Calculated properties

Calculations on Pd8Cu2Ga (space group C2/m) with DFT-r2SCAN yield a Vzz at the Cu nucleus of -0.73 ×10²¹ V/m², a copper electric field gradient (EFG) asymmetry parameter of 0.44, a size of the Cu NMR quadrupolar coupling CQ of 3.86 MHz, a highest nuclear quadrupole resonance frequency of copper of 1.99 MHz, a Vzz at the Ga nucleus of 1.57 ×10²¹ V/m² and a gallium electric field gradient (EFG) asymmetry parameter of 0.53. Measurements on HfV2 (Fd-3m) find a bulk modulus of 117 GPa (sound velocity). Calculations on HfV2 (space group I4_122) with DFT-r2SCAN yield a K0 of 117 GPa. With r²SCAN shifted to the HSE06 gap, we obtain for TlBaClF4 (space group C2/m) an energy at which direct absorption first reaches 1 per micrometre of 4.62 eV, a calculated blueshift of the absorption onset from the bandgap of 0.12 eV, an energy at which direct absorption first reaches 10 per micrometre of 5.43 eV, a direct contribution to the absorption coefficient at 589 nm of 0.00 per μm and an ideal solar cell efficiency for a 0.5 μm thick absorber with direct absorption only of 0.0 %. Calculations on La2Cu3AgGa4 (space group P-4m2) with DFT-r2SCAN (remark: metallic, and in good metals electrons carry most of the heat) yield a Pugh's ratio B/G of 2.47, a vl of 4.32 km s⁻¹, a transverse sound velocity of 2.21 km s⁻¹, a vm of 2.48 km s⁻¹, a θD of 277 K and a minimum lattice thermal conductivity κ_min of 0.68 W/m·K. With DFT-r2SCAN, we obtain for Sc4SnSbN (space group Cmcm) an electronic density of states at the Fermi level N(EF) of 0.46 per eV per atom. Calculations on La2Au4Ge3Bi (space group P-4m2) with DFT-r2SCAN yield an average QTAIM atomic volume of La of 23.2 Å^3, an average QTAIM atomic volume of Au of 24.4 Å^3, an average QTAIM atomic volume of Ge of 18.9 Å^3 and an average QTAIM atomic volume of Bi of 26.0 Å^3. With r²SCAN shifted to the HSE06 gap, we obtain for BaHoIO6 (space group P312) (remark: 4f levels left out) an energy at which direct absorption first reaches 1 per micrometre of 4.99 eV, a calculated blueshift of the absorption onset from the bandgap of 0.86 eV, an energy at which direct absorption first reaches 10 per micrometre of 5.40 eV, a direct contribution to the absorption coefficient at 589 nm of 0.00 per μm and an ideal solar cell efficiency for a 0.5 μm thick absorber with direct absorption only of 0.0 %. With r²SCAN+rVV10, we obtain for RbAcSn2Br8 (space group P-1) a shortest Sn–Br bond length of 2.69 Å, a shortest Ac–Br bond length of 3.01 Å and a shortest Rb–Br bond length of 3.31 Å.